DFT results

Ni3Sn in Pmmn, (100) slab, film 4.2 angstroms in thickness by DFT (LDA) → electronic density of states near the Fermi level (within about 0.2 eV) 1.436 states/eV per atom
Janus PtSSe in P3m1, ultrathin sheet, 3-layer-thick film by DFT (LDA) (remark: doubtful) → electronic density of states near the Fermi level (within about 0.2 eV) 0.149 states/eV per atom
CN5Ti6 in C2/m, (100) slab, film 4.5 angstroms in thickness by DFT-PBE → electronic density of states near the Fermi level (within about 0.2 eV) 0.409 states/eV per atom
BiGaNiZn in P3m1, (11-20) slab, film 8.1 angstroms in thickness by DFT (LDA) → electronic density of states near the Fermi level (within about 0.2 eV) 0.496 states/eV per atom
fluorite-type cobalt disilicide in Fm-3m, (111) slab, film 9.2 angstroms in thickness by DFT-PBEsol → electronic density of states near the Fermi level (within about 0.2 eV) 0.687 states/eV per atom
IrPtAu2 in P-6m2 by DFT-r2SCAN → electronic density of states near the Fermi level (within about 0.2 eV) 1.150 states/eV per atom
SnTe4W in Imma, (110) slab, film 5.6 angstroms in thickness by DFT-PBEsol → electronic density of states near the Fermi level (within about 0.2 eV) 0.479 states/eV per atom
PtCu2 in Immm, (001) surface, 11.9 Å film by DFT-PBE → electronic density of states near the Fermi level (within about 0.2 eV) 0.516 states/eV per atom
Al4Mg in P-1, (010) slab, film 14.1 angstroms in thickness by DFT-PBEsol (remark: doubtful) → electronic density of states near the Fermi level (within about 0.2 eV) 0.374 states/eV per atom
Au3Sc in P63/mmc by DFT-r2SCAN → electronic density of states near the Fermi level (within about 0.2 eV) 0.477 states/eV per atom
Sc2Bi2As3I3 in C2/m, sheet, 2 layers by PBE+D3(BJ) → electronic density of states near the Fermi level (within about 0.2 eV) 0.161 states/eV per atom
CoMoTa2 in Fm-3m, (110) slab, film 4.5 angstroms in thickness by DFT-PBE → electronic density of states near the Fermi level (within about 0.2 eV) 1.318 states/eV per atom, largest on-site spin moment 0.001 μB
HfN2Ti in P4/mmm by DFT-PBE → electronic density of states near the Fermi level (within about 0.2 eV) 0.424 states/eV per atom, average Fermi velocity 7.130 10⁵ m/s
CTeW in Cmc21, ultrathin sheet, 2-layer-thick film by PBE+D3(BJ) → electronic density of states near the Fermi level (within about 0.2 eV) 0.464 states/eV per atom
AlB2-type scandium diboride by BLYP → electronic density of states near the Fermi level (within about 0.2 eV) 0.301 states/eV per atom, average Fermi velocity 5.839 10⁵ m/s
CoNiSi4 in C2/m, (100) slab, film 6.2 angstroms in thickness by DFT-PBE (remark: doubtful) → electronic density of states near the Fermi level (within about 0.2 eV) 0.231 states/eV per atom
MoTi, (010)-oriented film, roughly 9 Å in thickness, a {110} face of the cubic parent, outermost titanium substituted with niobium by DFT (LDA) → electronic density of states near the Fermi level (within about 0.2 eV) 0.964 states/eV per atom
epsilon-Cu3Sn in Pmmn, (100) slab, film 8.5 angstroms in thickness by DFT-r2SCAN → electronic density of states near the Fermi level (within about 0.2 eV) 0.303 states/eV per atom
B2 MnV, (110) slab, film 9.9 angstroms in thickness by DFT-PBE (remark: doubtful) → electronic density of states near the Fermi level (within about 0.2 eV) 0.849 states/eV per atom
Au4Cr in I4/m by PW91 → electronic density of states near the Fermi level (within about 0.2 eV) 0.514 states/eV per atom, degree of spin polarisation around EF 29.71 %, largest on-site spin moment 3.568 μB [observed: ordered moment = 3.2 μB (Au4X structure, for Cr, literature magnetic measurement)]
CNb2S2 in R-3m, ultrathin sheet, number of layers: 1 by rev-vdW-DF2 → electronic density of states near the Fermi level (within about 0.2 eV) 0.299 states/eV per atom
tetragonal Ba-122 in I4/mmm by DFT-PBEsol (remark: doubtful) → electronic density of states near the Fermi level (within about 0.2 eV) 0.706 states/eV per atom
Ge2NiTi in Pmn21, (100) slab, film 7.7 angstroms in thickness by DFT-r2SCAN → electronic density of states near the Fermi level (within about 0.2 eV) 0.585 states/eV per atom
HfV3 in Cmmm, (010) slab, film 9.2 angstroms in thickness by DFT-PBE → electronic density of states near the Fermi level (within about 0.2 eV) 1.591 states/eV per atom